DFT results

When ordered Hg0.5Mg0.5S (P3m1) is calculated with GW (G₀W₀@PBE), the calculated band gap is 1.54 eV.
When BaAlBO3F2 (P-62c) (+1.5% axial strain along [0001] at fixed cross-section) is calculated with GLLB-SC, the calculated band gap is 10.49 eV. In the lab, unstrained BaAlBO3F2 (P-62c) shows an optical gap of 7.52 eV (UV absorption edge).
When ordered Mg0.5Zn0.5Cl2 (P2/m) (in the CdZnCl4 lattice) is calculated with HSE06@PBE, the calculated band gap is 5.34 eV.
When ordered Mg0.5Zn0.5O (Pmc21) (uniaxial [100] strain of +2%) is calculated with AM05, the energy relative to the unstrained cell is 1.575 meV/atom and the uniaxial stress, positive in tension is 2.112 GPa.
We ran DFT-PBEsol on ThCr2Si2-type LaPd2As2 and found that its density of states within about 0.2 eV of the Fermi level is 0.320 states/eV per atom.
When Cd2AsCl (P3m1) is calculated with PBEsol+D3(BJ) (remark: doubtful: it relaxed to a cell whose proportions differ from the given one's by over 8%), the shear modulus (Hill average) is 2.96 GPa, the Young's modulus (Hill average) is 8.56 GPa, the elastic constant C11 is 60.39 GPa, the elastic constant C12 is 57.43 GPa, the elastic constant C13 is 23.55 GPa and the elastic constant C33 is 17.19 GPa.
We ran DFT-PBEsol on Hf2CN (R-3m) and found that its density of states within about 0.2 eV of the Fermi level is 0.227 states/eV per atom.
When NbSi3C2Ge2 (P3m1) is calculated with r²SCAN+rVV10, the density of states within about 0.2 eV of the Fermi level is 0.343 states/eV per atom.
When ordered Hf0.25Ti0.75O2 (Cmmm) is calculated with r²SCAN0, the calculated smallest direct gap is 4.757 eV.
When CrS2 (Fd-3m) (opposite spins on successive (001) layers) is calculated with DFT-PBEsol, the volume is 16.2 Å³/atom.
We ran PBEsol+D3(BJ) on AgAlSSe (Cc) (+0.75% biaxial strain in the (010) plane) and found that its electron effective mass is 0.17 m_e.
We ran DFT-PBEsol on BaSrHf2O6 (P4/mmm) (uniaxial [110] strain of -2.4%) and found that its mean transverse strain is 0.463 %.
We ran DFT-PBE on Rb2VPAs (Immm) (at 1.5 GPa) and found that its density of states at the Fermi level is 0.414 states/eV per atom, its spin polarisation near the Fermi level is 26.72 % and its largest spin moment on one atom is 1.686 μB.
We ran PET-MAD-S 1.6 (machine-learned potential) on GeSi5 (P3m1) and found that its shear modulus (Hill average) is 53.50 GPa, its Young's modulus (Hill average) is 132.5 GPa, its elastic constant C11 is 163.7 GPa, its elastic constant C12 is 50.02 GPa, its elastic constant C13 is 40.01 GPa and its elastic constant C33 is 172.7 GPa.
We ran DFT (LDA) on RuCoNiSi6 (P3m1) ((0001)-plane biaxial strain: +1.5%) and found that its density of states within about 0.2 eV of the Fermi level is 0.343 states/eV per atom.
When GeS2 (Ibam) (in the SiS2 lattice) is calculated with DFT (LDA) (remark: doubtful: it relaxed to a cell whose proportions differ from the given one's by over 8%), the calculated band gap is 0.98 eV. Experimentally, unstrained GeS2 (amorphous) has an optical gap of 3.07 eV.